formula  symmetry  case  method  computed E_g (direct) [eV]  experimental value
SnGeS₄  -  isolated sheet  hybrid DFT (HSE06)  2.057  -
beta-cristobalite SiO₂  #122  -  revPBE0  8.455  SiO2 (P42/mnm): optical gap = 8.75 eV (single crystal, 290 K, optical absorption threshold)
anticotunnite Li₂O  -  -  DFT (PBEsol)  5.670  -
triclinic NO₂  #2  pressurized to 4.5 GPa  RS-DDH  5.688  -
tetragonal Zn₃CdTe₄  #121  -  hybrid DFT (HSE06)  1.927  -
tetragonal AgPdK₅O₂  #123  -  GAM  0.240  -
MoO₃-II  #11  +3% axial strain along [100] at fixed cross-section  rev-vdW-DF2  2.996  MoO3 (orthorhombic alpha-MoO3, Pnma): smallest direct gap = 3.2 eV (nanostructure, diffuse reflectance spectroscopy)
Ge4SeTe3  Pm  -0.8% uniaxial strain along [100]  GW (G₀W₀@HSE06)  0.469  -
rhombohedral LuKS₂  #166  -  DFT (LDA)  2.870  -
C2Br3N  P21/c  at 1.5 GPa  HSE06+D3(BJ)  4.508  -
tetragonal CdBa₂N₂  #139  -0.5% axial strain in the [110] direction  HSE06@PBE  1.181  -
rhombohedral SnLa₂Br₂  #166  -2% biaxial strain parallel to (0001)  mBEEF  0.509  -